| formula | space group | case | functional | remark | result | experimental value |
|---|---|---|---|---|---|---|
| PdAg | P-6m2 | (11-20) facet, t_film = 4.2 Å | r2SCAN | - | workfunction 4.40 eV | - |
| theta-Al2O3 | C2/m | Cr_Al (6-fold site), 1 in every 12 substituted | r²SCAN+rVV10 | doubtful: differences from other cells or methods may come from unequal k-meshes, smearings or other settings | maximum spin magnetic moment on a single atom 2.556 μ_B | - |
| δ-Mn2GeO4 | - | (0 1 0) facet, t_film = 9.3 Å | r2SCAN | not the ground state | ionisation energy 4.22 eV | - |
| La4PdZn | P4/mcc | (1 0 1) facet, t_film = 4.7 Å | PBEsol | - | surface energy 0.87 J m⁻² | - |
| AuCuSn2 | P-3m1 | (10-10) facet, t_film = 11.0 Å | r2SCAN | - | mean nearest-neighbor separation 2.642 Å; film thickness (nucleus to nucleus) 9.660 Å; closest atom–atom distance 2.456 Å | - |
| CoAg2Cu3 | P-3m1 | (10-10) facet, t_film = 6.9 Å | PBEsol | - | mean nearest-neighbor separation 2.488 Å; film thickness (nucleus to nucleus) 6.315 Å; closest atom–atom distance 2.312 Å | - |
| Sr4SSe3 | P2/c | (0 1 0) facet, t_film = 8.7 Å | r2SCAN | - | surface energy 0.79 J m⁻² | - |
| La8AsTe4S3 | R-3m | Br substituting for S, 1 in 6 | MACE-MPA-0 (machine-learned potential) | - | energy of substitution 1.48 eV | - |
| PdTl6 | P4/mmm | - | HSE06 | - | average volume per atom 28.0 A^3/atom | - |
| La2Ni2Ga | P4/mbm | Au_Ni, 1 in every 12 substituted | PBEsol | - | density of states within about 0.4 eV of the Fermi energy 0.704 states/eV per atom | - |
| Cd2OS | Pmmn | - | PBEsol | - | ΔEf -0.75 eV/atom | - |
| kotulskite (PdTe) | P63/mmc | - | LDA | - | average volume per atom 21.0 A^3/atom | volume 21.17 Å³/atom (diffraction) |
| MgCd5SeTe5 | Pm | P_Te (site 1 of 5), 1 in every 10 substituted | r2SCAN | - | a 7.805 Å; lattice parameter b 4.526 Å; unit-cell parameter c 11.16 Å; average bond length at the dopant site (4 nearest neighbors) 2.518 Å; relative change in mean atomic volume -2.851 % | - |
| CuAu3In5Sn3 | Cm | - | HSE06 | - | theoretical band gap Eg 0.00 eV | - |
| RbCdInCl6 | P312 | (11-20) facet, t_film = 13.3 Å | LDA | - | electron affinity (EA) 4.51 eV | - |
| Ru3AuAl4 | Pmmm | Pd_Ru (14-fold site), 1 in every 12 substituted | HSE06 | - | energy of substitution -0.04 eV | - |
| NaLaSe2 | R-3m | (11-20) facet, t_film = 13.0 Å | r2SCAN | - | surface energy 0.74 J m⁻² | - |
| CoCuAl4 | P3m1 | Cu_Al^0 (next to 6 Al, 3 Co and 3 Cu), 24-atom cell, chemical potentials of the pure elements | HSE06 | doubtful: it includes the strain energy of another functional's geometry | defect formation energy 0.16 eV | - |
| Pt3TeS4Se | - | two-dimensional (2D) nanosheet | TASK | doubtful | ionisation energy 5.54 eV | - |
| FeRu5Sn6 | C2/m | - | PET-OMat-S (machine-learned potential) | - | Hill shear modulus 63.30 GPa; Young's modulus E in the Hill approximation 163.6 GPa; highest Γ-point phonon frequency of the simulation cell 247.9 1/cm; ΔH_mix relative to FeSn (P6/mmm) and RuSn (P6/mmm) -35.05 meV/atom; νH 0.292; longitudinal wave speed cL in a polycrystal 4.926 km s⁻¹ | - |
| KAgSe | P4/nmm | Va_Ag^0, 24-atom cell, chemical potentials of the pure elements | optB88-vdW | doubtful: it includes the strain energy of another functional's geometry | defect formation energy 0.57 eV | - |
| K4NaAt5 | R-3m | At_K^0 (site 2 of 2), 30-atom host supercell | HSE06 | - | theoretical maximum gap around the Fermi energy 1.944 eV; theoretical ε(lowest unoccupied) − ε(highest occupied) 1.154 eV; M_tot per cell 2 μ_B; maximum spin magnetic moment on a single atom 0.957 μ_B | - |
| RuPdAs | F-43m | - | PET-MAD-S 1.6 (machine-learned potential) | - | ΔEf -0.20 eV/atom | - |
| TiMoSe4 | Cm | - | r²SCAN+D3(BJ) | - | density of states within about 0.2 eV of the Fermi energy 0.545 states/eV per atom | - |